Computed values

## SrGaSnH (space group P3m1, no. 156)
PET-OMat-S (machine-learned potential) results
volume: 22 Å³ per atom
experiment: volume = 22.59 Å³/atom (diffraction)

## HfTa2C3 (space group P-3m1, no. 164)
PBE results
volume: 11 Å³ per atom

## MgZnO2 (space group P3m1, no. 156), -0.75% biaxial strain in the (0001) plane
LDA results
volume: 12 Å³ per atom

## defect chalcopyrite mercury thiogallate
PET-OMAD-S (machine-learned potential) results
volume: 22 Å³ per atom
experiment: volume = 22.21 Å³/atom (diffraction)

## zinc-blende gallium arsenide (space group F-43m, no. 216), at 1 GPa
PBE results
volume: 23 Å³ per atom
experiment: GaAs (F-43m) at ambient pressure: volume = 22.59 Å³/atom (diffraction)

## 3R-silver indium oxide
PBEsol results
volume: 15 Å³ per atom
experiment: volume = 14.63 Å³/atom (diffraction)

## NaSn (space group P4/mmm, no. 123)
PET-OMAD-S (machine-learned potential) results
volume: 25 Å³ per atom
experiment: NaSn (I41/acd): volume = 29.85 Å³/atom (295 K, diffraction)

## AgTi3 (space group I4/mmm, no. 139)
PBEsol results
volume: 16 Å³ per atom
experiment: AgTi3 (P4/mmm): volume = 17.31 Å³/atom (diffraction)

## GaB2N2P (space group I-4m2)
r2SCAN results
volume: 10 Å³ per atom

## HfZrC2 (space group P4/mmm), 1 + 1 superlattice
PBEsol results
volume: 12 Å³ per atom

## rutile tin dioxide (space group P42/mnm, no. 136), -0.8% biaxial strain in the (001) plane
rigid-ion Morse (force field) results
volume: 12 Å³ per atom
experiment: unstrained SnO2 (P42/mnm): volume = 11.92 Å³/atom (diffraction)

## rock-salt NbC (space group Fm-3m)
PBE results
volume: 11 Å³ per atom
experiment: volume = 11.16 Å³/atom (diffraction)